HSE06@PBE gives layered hexagonal AlN(112̄0) (d_slab = 13.2 Å) a theoretical direct gap Eg,dir of 3.209 eV. As measured, AlN (F-43m) has a smallest direct gap of 5.93 eV (film, spectroscopic ellipsometry).
PBEsol+U gives La_Sr in cubic SrTiO₃ (25% La-doped) (remark: doubtful: the moment doesn't fit the electron count, so bands are partly filled on this k-mesh) a net spin magnetisation per cell of 0.689 μ_B and a max. atomic spin moment ms of 0.170 μ_B.
DFT (PBE) predicts that CaMgRh₄O₈ [F4̄3m] has a crystallographic density Dx of 5.896 g/cc, an average nearest-neighbour interatomic distance of 2.066 Å, a unit-cell parameter a of 8.795 Å, an average nearest-neighbor distance around Mg (CN = 4) of 2.078 Å and an average nearest-neighbor distance around Ca (CN = 4) of 2.191 Å.
DFT (PBE) gives ScBi₂AlO₆ [R3] (remark: doubtful: it includes the strain energy of another functional's geometry) a formation energy from the elements of -2.16 eV atom⁻¹.
DFT (PBEsol) predicts that PdNiSi₂(100) [P2₁] (d_slab = 9.0 Å) has a WF of 4.97 eV.
AM05 gives NiCuSb₂(101̄0) [P3̄m1] (d_slab = 14.0 Å) a WF of 4.33 eV.
MACE-MPA-0 (machine-learned potential) gives Zr₃WCoRuSi₃ [Pm] a formation energy from the elements of -0.78 eV atom⁻¹.
DFT (PBE) gives Si₂GeN₄(010) [P2₁/m] (d_slab = 4.5 Å) an average nearest-neighbour interatomic distance of 1.716 Å, a slab thickness d between the centres of the outermost atoms of 3.678 Å and a minimum interatomic distance of 1.626 Å.
hybrid DFT (HSE06) gives InGaTeS [R3m] a theoretical bandgap energy of 0.71 eV.
DFT-LDA predicts that the (100) surface of CoAuPb4 [I422] (6.9 Å film) has a specific surface energy of 0.46 J m-2.
PBEsol+D3(BJ) predicts that rutile SnO₂ [P4₂/mnm] has a theoretical largest energy gap near the Fermi level of 0.683 eV and a theoretical energy gap between occupied and unoccupied states of 0.683 eV. Experimentally, SnO2 (P42/mnm) has a band gap of 3.5 eV (n-type electrode).
TPSS gives SnGe₂Te₃ [Cm] (remark: doubtful: it includes the strain energy of another functional's geometry) a formation energy from the elements of -0.17 eV atom⁻¹.